Calculated properties

[PBE] WNbGe₂Si₂ [Amm2]: average volume per atom = 15.1 A^3/atom
[BLYP] beta-trisilicon tetranitride, initially P63/m: average volume per atom = 11.0 A^3/atom; vs measured: volume 10.39 Å³/atom (150 K, diffraction)
[WC] TiNbO₄ [I-4m2], -0.8% [110] uniaxial strain: average volume per atom = 12.2 A^3/atom
[PET-OMat-S (machine-learned potential)] CdIn₄As₄S [R3m]: average volume per atom = 29.1 A^3/atom
[MACE-MPA-0 (machine-learned potential)] PrMn₂Ge₂C [P4/mmm]: average volume per atom = 15.0 A^3/atom
[PBEsol] double perovskite LiLa₂TaO₆: average volume per atom = 12.7 A^3/atom
[r²SCAN] MoAlB MAB phase [Cmcm], external pressure of 5 GPa: average volume per atom = 11.3 A^3/atom; vs measured: MoAlB (Cmcm) at ambient pressure: volume 11.61 Å³/atom (diffraction)
[PBE] RhNiAl₂ [P4/mmm], -3.6% biaxial strain parallel to (001): average volume per atom = 12.7 A^3/atom